formula; space group; case; expt.; method; remark; calculated band gap [eV]
BiTeCl; P63mc; +4.5% biaxial strain in the (0001) plane, other dimensions held; BiTeCl (P63mc): band gap = 0.77 eV (an absorption edge that doping may raise slightly, at 5 K, by infrared transmission, on thin flakes); HSE06@PBE; -; 1.5
YNi2B2C; I4/mmm; -1% biaxial strain in the (001) plane; unstrained YNi2B2C (I4/mmm): band gap = 0 eV (a metal, no gap); vdW-DF-cx; -; 0.0
SrZrO3; Pnma; -3% uniaxial strain along [010]; -; PBE0@PBE; -; 6.4
HfSnS₄; P3m1, no. 156; -; -; LDA+SOC; -; 0.9
CdZnSSe; P3m1, no. 156; -; Cd0.5Zn0.5S0.5Se0.5 (wurtzite, P63mc): band gap = 2.43 eV (film, 300 K, optical transmission); GW (G0W0@PBE); -; 1.4
GaAsP2Se6; R3; -; -; PBE0@PBE; -; 1.6
Cd₃SeTe₂; Imm2, no. 44; at p = 2 GPa; -; PBEsol0; -; 2.1
Ag₄PdNiSn₂; P4̄m2, no. 115; shear strain of +4.5% between the [001] and [110] directions; -; DFT (PBEsol); -; 0.0
MgSnO₂; P4mm, no. 99; -; -; GW (G0W0@PBE); -; 2.5
Pt₂NiCu₉; P4/mmm, no. 123; -; -; DFT (PBE); -; 0.0
VSnSe₄; P3̄m1, no. 164; -; -; DFT-LDA; -; 0.0
η-Ta₂N₃; Pnma, no. 62; -; -; DFT-LDA; -; 0.0
Co₃NiFe₈; Pm3̄m, no. 221; -; -; revPBE; -; 0.0
Hf₃ZrO₈; P4̄m2, no. 115; -; -; PBE0@PBE; -; 7.0
alpha-quartz SiO2; P3221; -; band gap = 9.0 eV (quartz, approximate); HSE06 hybrid DFT; -; 7.5
h-ScN; P63/mmc; -; ScN (Fm-3m): band gap = 0.9 eV; DFT-LDA; -; 0.3
scheelite SrWO₄; I4₁/a, no. 88; at p = 2.5 GPa; -; DFT (PBEsol); -; 4.4
NaCrSe2; R-3m; on the lattice of NaCrS2; -; DFT (PBEsol); -; 0.4
AgCoO2; R-3m; -0.75% uniaxial strain along [0001]; -; HSE06 hybrid DFT; -; 2.7
wurtzite ZnO; P6₃mc, no. 186; +1% strain along [0001], no Poisson relaxation; unstrained ZnO (P63mc): band gap = 3.2 eV (bulk); HSE06@PBE; -; 2.4
Au2O2Se; I4/mmm; -; -; r2SCAN meta-GGA; -; 0.0
CdO; -; 2D sheet; -; HSE06 hybrid DFT; doubtful: the step to a band edge, which was taken from another method's bands, may not hold here; 1.1
BaCaNb₂O₆; P4/mmm, no. 123; -; -; HSE03; -; 0.0
HfO₂; I4₁/amd, no. 141; in the TiO₂ lattice; unstrained HfO2 (phase not stated): band gap = 5.8 eV; GW (G0W0@PBE); -; 6.4